According to r2SCAN, Sr2In2O2S3 (C2/m, no. 12) has an average first-shell bond length around the In site of 2.064 angstrom.

At the GFN1-xTB (tight binding) level, Al2PAs (P4/mmm) shows a volume per atom of 16.7 Å3/atom.

At the HSE06+D3 level, C4H6N6O3 (C2/c, no. 15) shows a calculated VBM–CBM gap of 3.44 eV.

At the PBEsol level, Mn3Co5Ni2 (P3m1, no. 156) (constrained to the Mn3Co5Pd2 lattice) (remark: doubtful) shows a total magnetic moment per atom of 0.63 μB/atom.

According to WC, Rb2SnCl4 (C2/m, no. 12) has a volume per atom of 31.4 Å3/atom.

As measured, CeNi (Cmcm) has a band gap of 0 eV (a metal, no gap). According to HSEsol+SOC, CeNi (R-3m) has a calculated VBM–CBM gap of 0.00 eV.

At the HLE17 level, XeF4 (I4/m) (at 4 GPa) (remark: doubtful) shows an electron band mass of 2.54 m_0.

As measured, SiC (β, cubic, F-43m) has a formation enthalpy of -65.3 kJ/mol, or -0.338 eV/atom (298 K). At the r2SCAN level, 87R-SiC shows a ΔE_f of -0.36 eV/atom.

At the HSE06@PBE level, SnGe2SeTe2 (Cm, no. 8) (-1.5% [010] uniaxial strain) shows a calculated VBM–CBM gap of 0.46 eV.

According to MACE-MPA-0 (machine-learned potential), BeHgSi2As4 (I-4, no. 82) (remark: without LO-TO splitting) has a top zone-centre optical mode of 450 cm^-1.

According to SCAN, TaRhCoCu (F-43m, no. 216) (remark: doubtful: it includes the strain energy of another functional's geometry) has a ΔE_f of -0.24 eV/atom.

At the HSE06 level, CaZrP2O8 (C2/m, no. 12) shows an electron band mass of 1.62 m_0.

According to BEEF-vdW, Lu2Co3NiSi4 (Ibam, no. 72) (Ibam chemical order, 50% hetero-pairs) (remark: doubtful: it includes the strain energy of another functional's geometry) has an energy relative to the C222 ordering of 1.538 meV/atom.

According to PBEsol, Y2TiAg6 (P6/mmm) has a calculated density of 8.421 g/cm³, an average nearest-neighbor distance ⟨d_NN⟩ of 2.781 angstrom, a lattice parameter a of 8.154 angstrom, a lattice parameter c of 2.989 angstrom and an average distance from the Ag site to its 11 nearest neighbors of 2.977 angstrom.

According to PBEsol, Ta2CrFe (Pm-3m, no. 221) has a volume per atom of 14.0 Å3/atom.

According to LDA, C4H2N4S4 (C2/c, no. 15) has a hole effective mass (harmonic mean over directions) of 3.013 m_0.

Experiment gives AuVS2 (P63/mmc) at ambient pressure a volume of 16.49 Å³/atom (diffraction). According to PET-MAD-S 1.6 (machine-learned potential), AuVS2 (R-3m) (at 20 GPa) has a volume per atom of 14.8 Å3/atom.

As measured, C4H2N2O4 (P21/c) at ambient pressure has a volume of 10.12 Å³/atom (293 K, diffraction). At the r²SCAN+D3(BJ) level, C4H2N2O4 (P21/c, no. 14) (pressurized to 1.5 GPa) shows a volume per atom of 9.1 Å3/atom.

At the MS-PBEl level, AlInCr2O8 (P-3m1) (remark: doubtful) shows an electron band mass of 2.29 m_0.

According to GAM, WHfSi3C5 (P3m1, no. 156) (remark: doubtful: it includes the strain energy of another functional's geometry) has a ΔE_f of 0.46 eV/atom.

At the r2SCAN level, L12 YAl3 (Pm-3m, no. 221) shows a volume per atom of 19.1 Å3/atom.

At the PBEsol level, Rb2LiAuH6 (I4/mmm, no. 139) shows a volume per atom of 15.3 Å3/atom.

According to rVV10, C2H3AuClN (P21/m, no. 11) has a lowest Γ-point phonon frequency excluding acoustic modes (imaginary reported as negative) of 24.03 cm^-1.

At the PBEsol level, orthorhombic AgCNS (Pnnm) (+1% uniaxial strain along [001]) shows an electron band mass of 0.63 m_0.

At the LAK level, Ir4Bi4TeS3 (R3, no. 146) shows a ΔE_f of -0.22 eV/atom.

According to PBEsol, Sc5CuSe6S2 (R3m) (+1% biaxial strain in the (0001) plane) has a volume per atom of 22.9 Å3/atom.

At the GAM level, Ru4Ni5 (I4/mmm, no. 139) shows a ΔE_f of 0.15 eV/atom.

According to PBEsol, ordered Ba0.8Sr0.2O (I4/m, no. 87) has a hole effective mass (harmonic mean over directions) of 0.943 m_0, a G_Hill of 39.82 GPa, an isotropic Young's modulus in the Voigt–Reuss–Hill (VRH) scheme of 102.3 GPa, an elastic constant C11 of 136.1 GPa and an elastic constant C12 of 52.55 GPa.

At the PBEsol level, LuNi5 (P6/mmm, no. 191) shows a ΔE_f of -0.32 eV/atom.

According to optB88-vdW, Pb7SSe4Te2 (R-3m, no. 166) (remark: doubtful: it includes the strain energy of another functional's geometry) has a ΔE_f of -0.63 eV/atom.

According to evGW0@r²SCAN, Cd2Zn2Se3Te (C2) (+1% biaxial strain in the (001) plane) has a calculated VBM–CBM gap of 1.74 eV.

At the PBEsol level, MgYCu2 (P63/mmc) (at 10 GPa) shows a volume per atom of 16.3 Å3/atom.